Computed values

Task: estimate the MS1 result for tetrataenite (NiFe) (+3.6% shear strain between [001] and [100]).
Answer: net magnetic moment 1.71 μB/atom
Measurements on unstrained Fe0.5Ni0.5 (alloy, Fm-3m) find a saturation moment per atom of 1.69 μB (experimental value quoted from Swartzendruber et al.).

Q: What does r2SCAN+rVV10 give for As2 Ga5 N2 Sb1 (R3m, No. 160)?
A: The calculated band gap is 0.00 eV.

Q: What does HSE06 give for In1 Li1 O2 (R-3m, No. 166)?
A: The formation energy is -1.79 eV/atom.

Task: estimate the r2SCAN+D3(BJ)-ATM result for In4AsPSb2 (I-4) (+1% uniaxial strain along [001]).
Answer: volume 30.6 Å³/atom

Task: estimate the PBEsol result for CaO2 (Immm).
Answer: calculated band gap 2.00 eV

Task: estimate the PET-MAD-S 1.6 (machine-learned potential) result for ordered Mo0.75W0.25 (Pm-3n, No. 223).
Answer: volume 15.9 Å³/atom

Q: What does PBEsol give for Nb2 Pt2 Sr1 (I4/mmm, No. 139)?
A: The calculated band gap is 0.00 eV.

Q: What does HSE06+D3(BJ) give for Sn3S4Se2 (Cm)?
A: The hole mass (harmonic mean over directions) is 1.401 m_e.

Task: estimate the PBEsol result for Re1 Sn4 (Fmmm, No. 69) (on the lattice of MnSn4).
Answer: density of states within about 0.4 eV of the Fermi level 0.494 states/eV per atom and highest zone-centre vibration of the computed cell 208.3 cm⁻¹

Q: What does LDA give for BaCa3Pd (Pm-3m)?
A: The lowest optical phonon at the zone centre (negative if imaginary) is 40.23 cm⁻¹.

Q: What does PBEsol give for ordered RaBe2As0.5P1.5 (Amm2, No. 38)?
A: The formation energy is -0.66 eV/atom.

Task: estimate the PBEsol+DMFT result for Ge1 Pt3 Si2 Ti1 Zr2 (Imm2, No. 44).
Answer: largest lasting moment of a d shell in the paramagnet 0.000 μB and largest instantaneous moment of a d shell 1.560 μB